compound; symmetry; system; expt.; method; remark; result
Zn3Ga2Ge3N8; P-4; P substitutional on N (PN) (next to 1 Ga, 2 Ge and 1 Zn), 1 in 16; -; r2SCAN+rVV10; -; "calculated largest Eg near the Fermi energy 1.295 eV; calculated gap between the highest occupied and lowest unoccupied levels 1.295 eV"
RhCo3Sb12; R-3; -; -; HSE06; -; "calculated largest Eg near the Fermi energy 0.528 eV; calculated gap between the highest occupied and lowest unoccupied levels 0.528 eV"
2H-InAs; -; Si substitutional on As (SiAs), 12.5% Si; InAs (wurtzite, P63mc): band gap = 0.48 eV (nanostructure, 10 K, polarized photocurrent spectroscopy); HSE06; -; "calculated largest Eg near the Fermi energy 0.294 eV; calculated gap between the highest occupied and lowest unoccupied levels 0.000 eV"
Rb4K2Fe2O5; Cm; -; -; HSE06; -; "calculated largest Eg near the Fermi energy 2.576 eV; calculated gap between the highest occupied and lowest unoccupied levels 2.576 eV; largest atomic spin magnetic moment 3.399 Bohr magnetons"
Cd3SeTe2; Cm; -; -; LDA; -; "calculated largest Eg near the Fermi energy 0.310 eV; calculated gap between the highest occupied and lowest unoccupied levels 0.310 eV"
SrMoO4; C2/c; -; -; HSE06; -; "calculated largest Eg near the Fermi energy 5.395 eV; calculated gap between the highest occupied and lowest unoccupied levels 5.395 eV"
Ga8BiSe7; C2/m; close pair; -; r2SCAN0; doubtful; calculated largest Eg near the Fermi energy 1.232 eV
ordered BaZr0.5Ti0.5O3; P4mm; neutral Zr interstitial (Zr_i), 30-atom cell; undoped BaZr0.5Ti0.5O3 (alloy, Pm-3m): band gap = 3.3 eV (diffuse reflectance); DD-PBE0; -; "calculated largest Eg near the Fermi energy 2.486 eV; calculated gap between the highest occupied and lowest unoccupied levels 1.037 eV; net μ_spin per cell 2 Bohr magnetons; largest atomic spin magnetic moment 0.685 Bohr magnetons"